crystal; symmetry; theory; remark; result; observed
triclinic MnO8Os2; P-1; r2SCAN; -; "Néel point 132 K; T_ord (mean field) 178 K; bandwidth of spin-wave excitations 29 meV"; -
VCrRh6; P-6m2; r2SCAN; -; "Néel point 303 K; T_ord (mean field) 471 K; Curie–Weiss temperature -6.4 K"; -
La3ScIn2; Cmmm; r2SCAN; -; "Néel point 35 K; T_ord (mean field) 42 K; Curie–Weiss temperature 2.0 K; bandwidth of spin-wave excitations 34 meV"; -
cubic CoTa3; Pm-3n; r2SCAN; -; "Néel point 50 K; T_ord (mean field) 73 K; Curie–Weiss temperature -31 K; bandwidth of spin-wave excitations 92 meV"; -
orthorhombic CaMn3O12Sr3Ti; Pma2; r2SCAN; -; "Néel point 95 K; T_ord (mean field) 189 K; Curie–Weiss temperature -281 K; bandwidth of spin-wave excitations 43 meV; speed of the fastest magnons 12 km s⁻¹; smallest spin wave velocity 6.9 km s⁻¹"; -
trigonal Ca3Cu2P4V2; P-3m1; r2SCAN; The state that began with all its spins parallel has lost its moments, and lies 95 meV per spin above this order in r2SCAN, which is far less than parallel spins do in the model. So its spins don't follow the model, and none of these values can be relied on; Néel point 548 K; -
monoclinic Br4O3Tc2; C2/m; r2SCAN; -; "Néel point 178 K; Curie–Weiss temperature -31 K"; -
brownmillerite GaMnO5Sr2; -; r2SCAN; -; "Néel point 148 K; T_ord (mean field) 227 K; Curie–Weiss temperature -224 K; bandwidth of spin-wave excitations 33 meV; speed of the fastest magnons 14 km s⁻¹; smallest spin wave velocity 9.0 km s⁻¹"; -
orthorhombic O4PtRu; Cmmm; r2SCAN; -; "Néel point 177 K; T_ord (mean field) 378 K; Curie–Weiss temperature -307 K; bandwidth of spin-wave excitations 140 meV; speed of the fastest magnons 62 km s⁻¹; smallest spin wave velocity 3.3 km s⁻¹"; -
cubic nickel oxide; Fm-3m; r2SCAN; -; "Néel point 410 K; T_ord (mean field) 559 K; Curie–Weiss temperature -467 K; bandwidth of spin-wave excitations 164 meV; speed of the fastest magnons 57 km s⁻¹"; Néel temperature 525 K (NaCl type), Curie-Weiss temperature -1310 K, highest magnon energy 117 meV (roughly, at 78 K, by inelastic neutron scattering, on a crystal with four domains)
rhombohedral FeO6Sr3Y; R-3c; r2SCAN+U; -; "Néel point 4.3 K; T_ord (mean field) 6.4 K"; -
tetragonal CrMo2Si; P4_2/mmc; r2SCAN; The state that began with all its spins parallel has lost its moments, and lies 177 meV per spin above this order in r2SCAN, which is far less than parallel spins do in the model. So its spins don't follow the model, and none of these values can be relied on; Néel point 546 K; -
triclinic MnN2S2; P-1; r2SCAN+rVV10; -; "Néel point 48 K; T_ord (mean field) 165 K; Curie–Weiss temperature 91 K; bandwidth of spin-wave excitations 47 meV; speed of the fastest magnons 3.9 km s⁻¹"; -
MnMoN2; Pbcm; r2SCAN; -; Néel point 335 K; -
tetragonal Cr4LaN4; I4/m; r2SCAN; -; "Néel point 806 K; T_ord (mean field) 1100 K; Curie–Weiss temperature -514 K; bandwidth of spin-wave excitations 304 meV; speed of the fastest magnons 59 km s⁻¹"; -
tetragonal As2Mn2Ra; I4/mmm; r2SCAN; -; "Néel point 436 K; bandwidth of spin-wave excitations 119 meV"; -
rhombohedral CoMo3Zr2; R-3m; r2SCAN; -; "Néel point 120 K; T_ord (mean field) 216 K; Curie–Weiss temperature 75 K; speed of the fastest magnons 39 km s⁻¹"; -
monoclinic IrO5SrZn; C2/c; r2SCAN; With all its spins parallel, the crystal lies 61 meV per spin above this order in r2SCAN, which is far more than in the model. So its spins don't follow the model, and none of these values can be relied on; "Néel point 92 K; T_ord (mean field) 120 K; Curie–Weiss temperature -89 K; bandwidth of spin-wave excitations 26 meV; speed of the fastest magnons 12 km s⁻¹; smallest spin wave velocity 8.3 km s⁻¹"; -
hexagonal Al9BaFe2; P6/mmm; r2SCAN; With all its spins parallel, the crystal lies 29 meV per spin above this order in r2SCAN, which is far less than in the model. So its spins don't follow the model, and none of these values can be relied on; "Néel point 481 K; T_ord (mean field) 555 K; Curie–Weiss temperature 99 K"; -
cubic Co2MgTi; Fm-3m; r2SCAN; -; "Néel point 409 K; T_ord (mean field) 497 K; Curie–Weiss temperature -118 K; bandwidth of spin-wave excitations 426 meV; speed of the fastest magnons 120 km s⁻¹; smallest spin wave velocity 86 km s⁻¹"; -
tetragonal AuFeY2; P4/mmm; r2SCAN; With all its spins parallel, the crystal lies 5.8 meV per spin above this order in r2SCAN, which is far less than in the model. So its spins don't follow the model, and none of these values can be relied on; "Néel point 464 K; T_ord (mean field) 607 K; Curie–Weiss temperature 479 K; bandwidth of spin-wave excitations 228 meV; speed of the fastest magnons 26 km s⁻¹"; -
orthorhombic Mg11Mn2O13; Immm; r2SCAN; -; "Néel point 118 K; T_ord (mean field) 272 K; Curie–Weiss temperature -269 K; bandwidth of spin-wave excitations 29 meV; speed of the fastest magnons 13 km s⁻¹"; -
trigonal CGe2NV4; P-3m1; r2SCAN; The state that began with all its spins parallel has lost its moments, and lies 13 meV per spin above this order in r2SCAN, which is far less than parallel spins do in the model. So its spins don't follow the model, and none of these values can be relied on; "Néel point 238 K; Curie–Weiss temperature -585 K; bandwidth of spin-wave excitations 186 meV; speed of the fastest magnons 68 km s⁻¹"; -
orthorhombic CoCrSi; Pnma; r2SCAN; -; "Néel point 706 K; smallest spin wave velocity 17 km s⁻¹"; -